- CoB (Pnma), -1.2% uniaxial strain along [010]: DFT (PBEsol) (remark: doubtful) density of states within about 0.2 eV of the Fermi level 0.240 states/eV per atom
- Pt3 Sn2 Zn3 (Pmm2): DFT (PBE) density of states within about 0.2 eV of the Fermi level 0.348 states/eV per atom
- VW4C5 (P-6m2): DFT (r2SCAN) density of states within about 0.2 eV of the Fermi level 0.290 states/eV per atom
- L10 FePd: SCAN density of states within about 0.2 eV of the Fermi level 0.562 states/eV per atom, spin polarisation near the Fermi level -53.63 %, largest spin moment on one atom 3.161 μB; vs experiment: ordered moment = 3.01 μB (for Fe, extrapolated from room temperature to 0 K, by neutron diffraction)
- CSi3 (R3m), -2.4% biaxial strain in the (0001) plane: DFT (r2SCAN) density of states within about 0.2 eV of the Fermi level 0.199 states/eV per atom, mean Fermi velocity 7.994 10⁵ m/s
- C4 Ge1 Sn1 V4 (P3m1): DFT (PBEsol) (remark: doubtful) density of states within about 0.2 eV of the Fermi level 0.462 states/eV per atom
- Ag4PdNiSn2 (Pm), +2% biaxial strain in the (001) plane: DFT (PBEsol) density of states within about 0.2 eV of the Fermi level 0.405 states/eV per atom, energy relative to the unstrained cell 4.158 meV/atom, mean in-plane stress, positive in tension 2.846 GPa
- Zr3Mo3Bi2 (R32): DFT (PBE) density of states within about 0.2 eV of the Fermi level 0.631 states/eV per atom
- LaTiO3 (P3m1), on the lattice of LaYO3: DFT (r2SCAN) density of states within about 0.2 eV of the Fermi level 0.693 states/eV per atom, spin polarisation near the Fermi level 99.94 %, largest spin moment on one atom 0.935 μB; vs experiment: unstrained LaTiO3 (orthorhombically distorted perovskite, Pnma): ordered moment = 0.46 μB (for Ti, neutron scattering)
- C1 Ti1 Zr2 (P63/mmc), under biaxial strain of -0.8% in the (0001) plane: DFT (LDA) density of states within about 0.2 eV of the Fermi level 0.634 states/eV per atom
- Fe1 N2 V1 (P-4m2), uniaxially strained by -1% along [100]: DFT (PBEsol) density of states within about 0.2 eV of the Fermi level 0.779 states/eV per atom, mean Fermi velocity 2.239 10⁵ m/s, spin polarisation near the Fermi level -0.97 %, largest spin moment on one atom 0.294 μB, energy relative to the unstrained cell 0.572 meV/atom, uniaxial stress, positive in tension -1.638 GPa
- Al1 C1 Mn3 (Pm-3m): PW91 density of states within about 0.2 eV of the Fermi level 0.753 states/eV per atom, spin polarisation near the Fermi level -42.29 %, largest spin moment on one atom 1.265 μB; vs experiment: ordered moment = 1.25 μB (perovskite type, for Mn)
- Au1 Li3 (Fm-3m): DFT (PBEsol) density of states within about 0.2 eV of the Fermi level 0.328 states/eV per atom, mean Fermi velocity 7.235 10⁵ m/s, shear modulus (Hill average) 10.94 GPa, Young's modulus (Hill average) 29.91 GPa, elastic constant C11 39.79 GPa, elastic constant C12 36.41 GPa
- ordered PbGe0.5Si2.5 (Cm): DFT (PBEsol) (remark: doubtful) density of states within about 0.2 eV of the Fermi level 0.108 states/eV per atom
- Co1 Pb1 Th1 (P-62m): DFT (PBEsol) density of states within about 0.2 eV of the Fermi level 0.358 states/eV per atom
- VPtS4 (P2/m), at 2 GPa: r2SCAN+D3(BJ) density of states within about 0.2 eV of the Fermi level 0.441 states/eV per atom, spin polarisation near the Fermi level 60.59 %, largest spin moment on one atom 1.216 μB